Calculated properties

| formula | space group | system | functional | result | measured |
|---|---|---|---|---|---|
| tetragonal NbMo4Pt2Rh | P-4m2, tetragonal | - | r2SCAN meta-GGA | ρ 12.84 g/cc; ⟨d_NN⟩ 2.534 Å; unit cell dimension a 5.013 Å; unit-cell edge length c 4.991 Å; mean distance d_avg of the 14 nearest atoms from the Rh site 2.892 Å | - |
| In2GaAlSb4 | I-4 | - | HSE06 hybrid DFT | ρ 5.288 g/cc; ⟨d_NN⟩ 2.709 Å; unit cell dimension a 6.354 Å; unit-cell edge length c 12.65 Å; average bond length from Sb to its 4 closest atoms 2.750 Å | - |
| cubic CdRhNiIn | F-43m, cubic | - | r2SCAN meta-GGA | ρ 10.29 g/cc; ⟨d_NN⟩ 2.731 Å; unit cell dimension a 6.308 Å; mean distance d_avg of the 8 nearest atoms from the Cd site 2.731 Å | - |
| monoclinic CaHfF6 | C2/m, monoclinic | - | DFT (PBEsol) | ρ 3.609 g/cc; ⟨d_NN⟩ 2.031 Å; unit cell dimension a 10.40 Å; b 6.004 Å; unit-cell edge length c 6.003 Å; β (conventional cell) 125.3 ° | - |
| NbNiAl | F-43m | - | r2SCAN meta-GGA | ρ 6.253 g/cc; ⟨d_NN⟩ 2.488 Å; unit cell dimension a 5.746 Å; mean distance d_avg of the 4 nearest atoms from the Al site 2.488 Å | - |
| rhombohedral BaAl2SnO6 | R-3, rhombohedral | - | r2SCAN meta-GGA | ρ 4.737 g/cc; ⟨d_NN⟩ 1.991 Å; unit cell dimension a 5.100 Å; unit-cell edge length c 18.96 Å; average bond length from Al to its 3 closest atoms 1.893 Å | - |
| SrSi2-type BaSi2 | - | +1.2% (001) biaxial strain | r2SCAN meta-GGA | ρ 4.138 g/cc; ⟨d_NN⟩ 2.768 Å; distance from silicon to the closest atom in its first coordination shell 2.460 Å; maximum distance from Si to its first-shell neighbors 2.470 Å; perpendicular strain ε_⊥ along the (001) normal -0.939 % | unstrained BaSi2 (orthorhombic BaSi2 type, Pnma): density 3.68 g/cm³ |
| rock-salt MgS | Fm-3m | - | r2SCAN meta-GGA | ρ 2.674 g/cc; ⟨d_NN⟩ 2.596 Å; unit cell dimension a 5.193 Å; average bond length from S to its 6 closest atoms 2.596 Å | density 2.68 g/cm³ (pycnometry), a = 5.2 Å (298 K, X-ray powder diffraction) |
| Rb3I2ClF6 | C2/m | - | DFT (PBEsol) | ρ 3.298 g/cc; ⟨d_NN⟩ 2.224 Å; unit cell dimension a 7.958 Å; b 13.78 Å; unit-cell edge length c 6.569 Å; β (conventional cell) 112.7 ° | - |
| monoclinic LiAgIn2Se2S2 | C2, monoclinic | - | HSE06 hybrid DFT | ρ 4.616 g/cc; ⟨d_NN⟩ 2.508 Å; unit cell dimension a 8.401 Å; b 11.53 Å; unit-cell edge length c 5.880 Å; β (conventional cell) 134.3 ° | - |
| orthorhombic CuAg | Pmmn, orthorhombic | - | r2SCAN meta-GGA | ρ 9.773 g/cc; ⟨d_NN⟩ 2.648 Å; unit cell dimension a 2.786 Å; b 4.475 Å; unit-cell edge length c 4.673 Å; mean distance d_avg of the 12 nearest atoms from the Cu site 2.734 Å | CuAg (amorphous): density 9.75 g/cm³ (metallic glass) |
| hexagonal Ti2SeO | P-62m, hexagonal | - | r2SCAN meta-GGA | ρ 5.771 g/cc; ⟨d_NN⟩ 2.379 Å; unit cell dimension a 5.472 Å; unit-cell edge length c 6.350 Å; average bond length from O to its 6 closest atoms 2.399 Å; average bond length from Se to its 6 closest atoms 2.440 Å | - |
| Sr3Li2Mg2P4 | P-3m1 | - | r2SCAN meta-GGA | ρ 2.992 g/cc; ⟨d_NN⟩ 2.725 Å; unit cell dimension a 4.335 Å; unit-cell edge length c 15.32 Å; mean distance d_avg of the 3 nearest atoms from the Li site 2.503 Å | - |
| orthorhombic Cd2Be3S3Se2 | Imm2, orthorhombic | - | r2SCAN meta-GGA | ρ 4.321 g/cc; ⟨d_NN⟩ 2.252 Å; unit cell dimension a 3.698 Å; b 3.756 Å; unit-cell edge length c 28.00 Å; mean distance d_avg of the 4 nearest atoms from the Be site 2.198 Å | - |
| tetragonal Pb6HgSe7 | I4/mmm, tetragonal | - | r2SCAN meta-GGA | ρ 8.217 g/cc; ⟨d_NN⟩ 2.937 Å; unit cell dimension a 4.354 Å; unit-cell edge length c 42.56 Å; mean distance d_avg of the 6 nearest atoms from the Hg site 2.982 Å | - |
| BaCa2I4Br2 | C2 | - | r2SCAN meta-GGA | ρ 3.809 g/cc; ⟨d_NN⟩ 3.041 Å; unit cell dimension a 7.787 Å; b 13.47 Å; unit-cell edge length c 7.362 Å; β (conventional cell) 91.93 ° | - |
| trigonal ordered In0.25Ga0.5Al0.25As | P3m1, trigonal | - | r2SCAN meta-GGA | ρ 4.991 g/cc; ⟨d_NN⟩ 2.478 Å; unit cell dimension a 4.072 Å; unit-cell edge length c 13.46 Å; mean distance d_avg of the 4 nearest atoms from the As site 2.505 Å | - |
| tetragonal CsAgH3 | I4/mmm, tetragonal | - | DFT (PBEsol) | ρ 4.720 g/cc; ⟨d_NN⟩ 1.965 Å; unit cell dimension a 6.085 Å; unit-cell edge length c 9.268 Å; mean distance d_avg of the 12 nearest atoms from the Cs site 3.167 Å | - |
| orthorhombic ordered Ga0.6In0.4As0.8Sb0.2 | Imm2, orthorhombic | - | r2SCAN meta-GGA | ρ 5.455 g/cc; ⟨d_NN⟩ 2.546 Å; unit cell dimension a 4.186 Å; b 4.200 Å; unit-cell edge length c 29.79 Å; mean distance d_avg of the 4 nearest atoms from the In site 2.660 Å | - |
| orthorhombic Sc2Ni3Rh3B4 | Cmmm, orthorhombic | - | r2SCAN meta-GGA | ρ 7.413 g/cc; ⟨d_NN⟩ 2.248 Å; unit cell dimension a 5.141 Å; b 8.688 Å; unit-cell edge length c 6.198 Å; average bond length from Rh to its 4 closest atoms 2.140 Å | - |
| cubic Au3VSe4 | P-43m, cubic | +1.5% (110) biaxial strain | HSE06 hybrid DFT | ρ 7.040 g/cc; ⟨d_NN⟩ 2.452 Å; distance from selenium to the closest atom in its first coordination shell 2.382 Å; maximum distance from Se to its first-shell neighbors 2.572 Å; perpendicular strain ε_⊥ along the (110) normal -1.306 % | - |
| c-Zr3N4 | I-43d | -1% biaxial strain in the (001) plane | HSE06 hybrid DFT | ρ 7.260 g/cc; ⟨d_NN⟩ 2.202 Å; distance from nitrogen to the closest atom in its first coordination shell 2.200 Å; maximum distance from N to its first-shell neighbors 2.635 Å; perpendicular strain ε_⊥ along the (001) normal 0.617 % | unstrained Zr3N4 (cubic (c-Zr3N4), I-43d): density 7.15 g/cm³ |
| monoclinic SrGa2O4 | C2, monoclinic | - | r2SCAN meta-GGA | ρ 4.753 g/cc; ⟨d_NN⟩ 1.929 Å; unit cell dimension a 9.120 Å; b 5.237 Å; unit-cell edge length c 8.529 Å; β (conventional cell) 93.28 ° | - |
| tetragonal Zn2AsBr | P-4m2, tetragonal | - | DFT (PBEsol) | ρ 4.880 g/cc; ⟨d_NN⟩ 2.444 Å; unit cell dimension a 4.172 Å; unit-cell edge length c 5.582 Å; mean distance d_avg of the 4 nearest atoms from the As site 2.367 Å | - |